Crystal; Symmetry; Case; Theory; Computed direct band gap [eV]; experimental value
WMoS4; Pmma; at 4 GPa; optB88-vdW; 1.330; WMoS4 (alloy, P63/mmc) at ambient pressure: smallest direct gap 1.92 eV (80 K, reflectance)
half-Heusler SnPdZr; -; (111) in-plane biaxial strain of -0.75%; GGA-PBE; 0.968; -
ScYLa2O6; P4/mmm; at 3 GPa; GGA-PBEsol; 1.794; -
ZnO (zinc oxide); -; freestanding sheet; HSE06@PBE; 4.970; -
calcium carbide-I; I4/mmm; -; GW (G0W0@PBE); 4.330; -
ordered AlSb0.25As0.75; P-43m; -; GGA-PBE; 0.735; -
Al4ZnMgO8; F-43m; -; HSE06@PBE; 6.382; -
orthorhombic LaScO3; Pnma; -; r²SCAN; 4.497; band gap 6.0 eV (onset of optical conductivity)
AlGaIn4N6; Cm; -; HSE06@PBE; 1.244; -
SnPbBr6; R3; -; HSE; 2.525; -
tetragonal hafnium oxide; -; -1.5% (001) biaxial strain, out-of-plane dimension fixed; HSE06@PBE; 6.594; unstrained HfO2 (monoclinic, P21/c): smallest direct gap 5.61 eV (powder, 300 K, diffuse reflectance)
Mg3N2O8; P2_1/c; -; PBE0; 7.899; -
MgCdSnO3; P3m1; -; HSE; 1.092; -
ordered Ga0.75Al0.25N; P-43m; -; HSE06@PBE; 3.651; Ga0.75Al0.25N (alloy, P63mc): band gap 3.95 eV (film, 106 nm, 300 K, spectroscopic ellipsometry)
Ca2NH (calcium nitride hydride); P-3m1; -2% uniaxial strain parallel to [0001]; PBE0; 3.431; -
tetragonal tungsten trioxide; P4/nmm; (001) in-plane biaxial strain of -3%; HSE06@PBE; 2.207; unstrained WO3 (P21/c): smallest direct gap 3.5 eV (direct optical gap, photoelectrochemical)
KMgScN2; P-4m2; +2.4% uniaxial strain along [001]; GW (G0W0@PBE); 3.321; -
ordered MgS0.5Se0.5; P-4m2; (001) in-plane biaxial strain of -1%; GW (G0W0@LDA); 4.076; -
K2PdCl4; P4/mmm; +1.5% biaxial strain in the (001) plane, other dimensions held; HSE06@PBE; 3.110; unstrained K2PdCl4 (P4/mmm): optical gap 1.83 eV (single crystal, 8 K, optical absorption)
WSSe; R3m; -; PBE0@PBE; 3.022; WSSe (alloy, P63/mmc): optical gap 1.77 eV (1 layer, micro-photoluminescence peak)
cubic zinc sulfide; -; +1.5% uniaxial strain parallel to [111]; GW (G0W0@PBE); 3.253; unstrained ZnS (sphalerite, F-43m): band gap 3.6 eV (at Γ)
ordered Ga0.5Al0.5N; Pm; (010) in-plane biaxial strain of +1.2%; HSE06@PBE; 4.064; -
TiSSe; -; freestanding sheet, fixed MoSSe cell; HSE; 0.785; -
GaN (gallium nitride); -; (0001) in-plane biaxial strain of -2%; HSE06+D3(BJ); 3.084; unstrained GaN (P63mc): band gap 3.39 eV (300 K)
TiZrBa2O6; Fm-3m; fixed Pb2ZrTiO6 cell; PBE+U; 2.745; -
Sn2LaKO6; P4/mmm; -; HSE06@PBE; 3.267; -
Ta2LiKO6; R3; +2% uniaxial strain parallel to [0001]; GGA-PBEsol; 2.818; -
cuprite (cuprous oxide); -; -; HSEsol; 2.052; band gap 2.1 eV (298 K)
zinc-blende boron nitride; -; -; GGA-PBEsol; 8.790; BN (hexagonal (layered), P63/mmc): smallest direct gap 6.42 eV (film, 300 K, photocurrent excitation spectroscopy)
Si2N2O (disilicon dinitride oxide); Cmc2_1; +1% uniaxial strain parallel to [010]; DFT-LDA; 4.752; -
MnPS3 (manganese phosphorus trisulfide); C2/m; -; DFT-LDA; 0.864; band gap 3.0 eV (monoclinic)
Y2Ga2AlInN6; P1; +1.5% uniaxial strain along [001], other dimensions held; DFT-LDA; 2.299; -